| Formula | Space group | System | measured | Theory | Remark | Result |
|---|---|---|---|---|---|---|
| hexagonal Mo₂P₃ | P6̄m2, #187 | +2.25% biaxial strain in the (0001) plane, other dimensions held | - | PBEsol | - | computed E_gap 0.00 eV |
| rhombohedral SnCdAsSb | R3m, #160 | +4.5% uniaxial strain along [0001] | - | PET-OMat-S (machine-learned potential) | - | atomic volume 34.0 Å³/atom |
| monoclinic BiPS₂I₂ | Pm, #6 | on the lattice of BiPSe2I2 | - | r²SCAN0 | - | computed direct band gap 2.416 eV |
| tetragonal CoIrCaSi₂ | I4̄m2, #119 | - | - | r2SCAN | - | c-axis resistivity scaling figure of merit (ρ0λ) 12.96 10⁻¹⁶ Ω m² |
| rhombohedral Al₂In₃Sb₂As₃ | R3m, #160 | +2% uniaxial strain along [1-100], other dimensions held | - | r²SCAN+D3(BJ)-ATM | - | strain energy per atom 3.472 meV/atom; uniaxial stress (+ tensile, − compressive) 1.947 GPa |
| ZrTiAs2 | P-6m2 | - | - | HSE06 | - | formation energy per atom -1.19 eV/atom |
| triclinic GaKGeSeS₃ | P1, #1 | - | - | PBEsol+D3(BJ) | - | average electron effective mass 0.75 mₑ |
| CoPt3 | C2/m | - | Co0.25Pt0.75 (Pm-3m): saturation moment per atom = 0.7 μB | HSE12s | - | magnetic moment 0.89 Bohr magnetons per atom |
| tetragonal Ni₂VSi₂ | I4/mmm, #139 | - | - | HSE06 | - | computed E_gap 0.00 eV |
| rhombohedral ZnNiPtLa | R3m, #160 | - | - | PET-OMat-S (machine-learned potential) | - | atomic volume 19.8 Å³/atom |
| tetragonal Hg₂SiSe₄ | I4̄, #82 | - | - | r2SCAN | - | formation energy per atom -0.38 eV/atom |
| orthorhombic Cr₂MnMo₃V₆ | Cmmm, #65 | +1.2% uniaxial strain along [010] | - | HSE06 | - | DOS within ~0.4 eV of EF 0.584 states/eV per atom |
| BaIn2Sb | P4mm | - | - | PBEsol | - | compression modulus 33 GPa |
| tetragonal GaCu₅Zr | P4/mmm, #123 | - | - | r2SCAN | - | DOS within ~0.2 eV of EF 0.376 states/eV per atom |
| BaLaRh2Ge2 | P4mm | - | - | LDA | - | DOS within ~0.2 eV of EF 0.628 states/eV per atom |
| trigonal TiHfSe₂Te₂ | P3̄m1, #164 | +1.5% uniaxial strain along [11-20], other dimensions held | - | rVV10 | - | computed E_gap 0.00 eV |
| rhombohedral Al₃In₂As₃P₂ | R3m, #160 | - | - | PBEsol | doubtful | ε(0) 12.6 |
| tetragonal AgCaPO₄ | I4̄, #82 | - | - | vdW-DF-cx | - | harmonic mean of the directional hole effective masses 4.243 mₑ |
| hexagonal CuZr₆P₂ | P6̄2m, #189 | - | - | rMS-RPBEl | - | DOS within ~0.2 eV of EF 0.934 states/eV per atom |
| orthorhombic B₃NP₂ | Imm2, #44 | +3.6% uniaxial strain along [001] | - | evGW@r²SCAN | - | computed direct band gap 2.245 eV |
| monoclinic VY₄P₂Se | P2/m, #10 | - | - | PBEsol+SOC | - | DOS within ~0.2 eV of EF 0.482 states/eV per atom; largest atomic spin magnetic moment 2.882 μB; magnitude of the largest atomic orbital magnetic moment 0.027 μB |
| rhombohedral BiLu₂SbO₆ | R3, #146 | +1% biaxial strain in the (0001) plane, other dimensions held | - | r2SCAN | doubtful | computed direct band gap 3.837 eV |
| GaS | P63/mmc | - | GaS (hexagonal, P63/mmc): formation enthalpy = -209.2 kJ/mol (298 K) | rev-vdW-DF2 | - | formation energy per atom -0.48 eV/atom |
| AgAl4 | R-3m | -1% uniaxial strain along [11-20] | - | PBEsol | - | DOS within ~0.2 eV of EF 0.319 states/eV per atom; strain energy per atom 0.439 meV/atom; uniaxial stress (+ tensile, − compressive) -0.719 GPa |